Simulation summary

## Al3Cu2Ni2 (space group No. 12)
DFT (PBE) results
lattice parameter a: 8.274 Å
b lattice parameter: 3.650 Å
lattice parameter c: 5.917 Å
ρ: 6.125 g cm⁻³
nearest-neighbor distance averaged over all atoms: 2.509 Å
interaxial angle β in the conventional cell: 99.11 deg

## HfN5Ti4 (space group No. 12)
DFT (PBEsol) results
lattice parameter a: 10.02 Å
b lattice parameter: 3.026 Å
lattice parameter c: 7.400 Å

## loellingite iron diarsenide, Ir_Fe, 1 of 8 replaced
DFT (PBEsol) results
lattice parameter a: 5.259 Å
b lattice parameter: 5.939 Å
lattice parameter c: 2.880 Å
avg. dopant–NN distance (6 neighbors): 2.448 Å
per-atom volume change ΔV/V0: 2.241 %

## As4Ca3In2 (space group No. 58)
DFT (PBEsol) results
lattice parameter a: 6.516 Å
b lattice parameter: 16.03 Å
lattice parameter c: 4.323 Å
ρ: 4.778 g cm⁻³
nearest-neighbor distance averaged over all atoms: 2.752 Å
shortest interatomic distance: 2.642 Å
measured: a = 6.595 Å (crystal structure determination, on the paper's own axes); As4Ca3In2 (orthorhombic): density 4.69 g/cm³ (calculated from X-ray cell)

## PtNiGe2 (space group P21/m)
DFT (PBE) results
lattice parameter a: 5.522 Å
b lattice parameter: 3.642 Å
lattice parameter c: 6.108 Å
ρ: 10.79 g cm⁻³
nearest-neighbor distance averaged over all atoms: 2.421 Å
interaxial angle β in the conventional cell: 90.06 deg

## MoO6W (space group No. 11), N_O (site 2 of 6), 8.33% N substitution
rev-vdW-DF2 results
lattice parameter a: 3.850 Å
b lattice parameter: 3.740 Å
lattice parameter c: 14.26 Å
⟨dNN⟩ at the dopant site: 1.733 Å
per-atom volume change ΔV/V0: 0.709 %

## Bi8Se3Te (space group No. 156), Sb_Bi (site 6 of 8), 1 of 32 replaced
PBE+D3(BJ) results
lattice parameter a: 4.209 Å
lattice parameter c: 24.20 Å
avg. dopant–NN distance (6 neighbors): 3.222 Å
per-atom volume change ΔV/V0: -0.283 %

## C2NbV (space group No. 187)
DFT (PBEsol) results
lattice parameter a: 3.027 Å
lattice parameter c: 4.971 Å
ρ: 7.066 g cm⁻³
nearest-neighbor distance averaged over all atoms: 2.114 Å
shortest interatomic distance: 2.082 Å